Sn$_{4}$S$_{3}$Se [Cmmm, #65], with the lattice vectors of Pb$_{4}$S$_{3}$Se by GGA-PBEsol => theoretical band gap 0.00 eV [experiment: SnS0.75Se0.25 (alloy, orthorhombic, Pnma): smallest direct gap 1.2 eV (film, UV-Vis transmission)]
Ta$_{3}$SbN$_{4}$O$_{4}$ [Cm, #8] by LDA+U => theoretical band gap 1.98 eV